First-principles data

DFT-HSE06 predicts that Cu₂SiSe₃ (space group Cc) has a computed minimum direct band gap of 1.50 eV, a computed band gap in the presence of spin-orbit coupling of 1.46 eV, a density ρ of 5.16 g/cm^3 and an energy relative to competing phases of -19 meV/atom. As measured, Cu2SiSe3 (Cc) has a density of 5.237 g/cm³ (β, monoclinic, X-ray density).

DFT-HSE06 predicts that orthorhombic GeS2 (space group Fdd2) has a computed minimum direct band gap of 3.61 eV.

r²SCANh gives FeCaOSe (space group Pnma) a computed minimum direct band gap of 2.67 eV, a density ρ of 4.19 g/cm^3 and an energy relative to competing phases of 4 meV/atom. Experiment gives FeCaOSe (polar orthorhombic layered polymorph (Cmc21)) a band gap of 2.11 eV (powder, diffuse reflectance UV-visible spectroscopy).

HSE06+D3 predicts that La5O2NS4 (space group P21/m) has a computed minimum direct band gap of 2.61 eV, a density ρ of 5.24 g/cm^3 and an energy relative to competing phases of 146 meV/atom.

DFT-HSE06 gives Bi₂CaTe₄ (space group R3̄m) a computed minimum direct band gap of 1.11 eV.

DFT-HSE06 gives Y3AlO6 (space group Pnnm) a computed minimum direct band gap of 3.64 eV and a computed band gap in the presence of spin-orbit coupling of 3.64 eV.

DFT-HSE06 predicts that ZnMgS₂ (space group Pna2₁) has a computed minimum direct band gap of 3.96 eV, a density ρ of 2.99 g/cm^3 and an energy relative to competing phases of 14 meV/atom.

DFT-HSE06 gives Bi₂Ge₂S₅ (space group P3̄m1) a computed minimum direct band gap of 1.00 eV.

DFT-HSE06 gives TiMg₆O₈ (space group Fm3̄m) a computed minimum direct band gap of 5.59 eV, a density ρ of 3.57 g/cm^3 and an energy relative to competing phases of 29 meV/atom.

r²SCAN+U gives orthorhombic CoTmO₃ (remark: 4f levels left out) a computed minimum direct band gap of 2.04 eV.

r²SCANh gives LaCN₂Cl (space group P2₁/m) a computed minimum direct band gap of 4.92 eV, a computed band gap in the presence of spin-orbit coupling of 4.53 eV, a density ρ of 4.44 g/cm^3 and an energy relative to competing phases of -49 meV/atom.

r²SCANh predicts that Cu2CdGeTe3S (space group Cm) has a computed minimum direct band gap of 0.80 eV, a density ρ of 5.78 g/cm^3 and an energy relative to competing phases of 25 meV/atom.